First-principles data

Fe7Ge (space group Fm-3m) by SCAN+rVV10 -> computed band gap Eg 0.00 eV
WRuCoAl (space group Pmmm) by PET-OMat-S (machine-learned potential) -> ΔEf -0.18 eV per atom
TiCo2Ge (space group Pm-3m) by DFT (r2SCAN) -> ρ_calc 7.912 g/cm3, mean nearest-neighbour distance 2.528 Å, cell parameter a 5.849 Å
GeSnO2I2 (space group P4mm) by DFT (LDA) (remark: doubtful: it relaxed to a cell whose proportions differ from the given one's by over 8%) -> average volume per atom 20.5 Å3/atom
Rb2LaYO4 (space group P2/m) by N12-SX -> computed band gap Eg 4.63 eV
Ni3CuAl2 (space group P3m1), -2.4% biaxial strain in the (11-20) plane by hybrid DFT (HSE06) -> computed band gap Eg 0.00 eV
PtV3B4 (space group Pmmm) by DFT (r2SCAN) -> cell parameter a 2.976 Å, lattice constant b 3.109 Å, cell parameter along the c axis 8.138 Å, ρ_calc 8.626 g/cm3, mean nearest-neighbour distance 1.992 Å
LaCuSb2O7Cl (space group P4/mmm), at 3 GPa by DFT (r2SCAN) -> cell parameter a 3.841 Å, cell parameter along the c axis 11.74 Å, ρ_calc 5.691 g/cm3, mean nearest-neighbour distance 2.046 Å, shortest center-to-vertex distance in the La coordination polyhedron 2.595 Å, d_max from La to its first coordination shell 2.716 Å
UPtGa5 (space group P4/mmm) by DFT (LDA) (remark: doubtful) -> magnetic moment 0.08 μB per atom
BaCuAlH6 (space group F-43m) by DFT (PBEsol) -> N(E) within ~0.2 eV of EF 0.087 states/eV per atom
Ga5SiTe4 (space group I4/m) by DFT (r2SCAN) -> ΔEf -0.11 eV per atom
EuSrTi2O6 (space group I-42m), +1.5% biaxial strain in the (001) plane by DFT (PBEsol) -> average volume per atom 11.9 Å3/atom
Bi2UO6 (space group P-3m1), +3% biaxial strain parallel to (0001), zero out-of-plane strain by DFT (r2SCAN) -> ε(0) 87.5
BaSrZn2Cl8 (space group I-4) by DFT (PBEsol) -> hole effective mass mh* harmonically averaged over directions 1.486 m_0, optical transition energy (median) 8.927 eV
CoCr5 (space group Cmmm) by DFT (PBEsol) (remark: doubtful) -> cell parameter a 3.961 Å, lattice constant b 11.87 Å, cell parameter along the c axis 2.840 Å, ρ_calc 7.928 g/cm3, mean nearest-neighbour distance 2.422 Å
Sn3HfBa6O14 (space group Amm2) by DFT (r2SCAN) -> average volume per atom 15.5 Å3/atom
MnAu4Se4 (space group I-42m), using the Au4MnTe4 cell parameters by DFT (r2SCAN) -> N(E) within ~0.2 eV of EF 0.562 states/eV per atom, spin polarization around the Fermi energy 29.51 %, highest spin magnetic moment among all atomic sites 4.320 μ_B
In5Au3Cu3Pd (space group P3m1) by hybrid DFT (HSE06) -> N(E) within ~0.4 eV of EF 0.283 states/eV per atom
InCuIrTa (space group F-43m) by vdW-DF-C09 -> GH 37.87 GPa, E_VRH 107.5 GPa, second-order elastic constant C11 227.2 GPa, second-order elastic constant C12 217.4 GPa, second-order elastic constant C44 103.9 GPa
AlIn2F6 (space group C2/m) by DFT (PBEsol) (remark: doubtful: the result may have an error that comes from the set-up or the analysis) -> power reflection coefficient at 589 nm 0.574 %, index of refraction at 589 nm 1.149, 589 nm extinction coefficient 0.067
SrB2PtO6 (space group R-3), -2.4% biaxial strain in the (0001) plane by DFT (r2SCAN) -> average volume per atom 11.4 Å3/atom
sodium oxide (Na2O) (space group P6_3mc) by MACE-MPA-0 (machine-learned potential) -> average volume per atom 15.1 Å3/atom [experiment: Na2O (Fm-3m): volume 14.25 Å³/atom (diffraction)]
Pb3Sb2O8 (space group C2/m), ε_biax = -1.5% in the (001) plane by r2SCAN+rVV10 -> conduction-band effective mass 0.44 m_0
SnBa (space group R-3m) by hybrid DFT (HSE06) (remark: doubtful: it includes the strain energy of another functional's geometry) -> ΔE (vs. P63/mmc phase) 177.5 meV atom⁻¹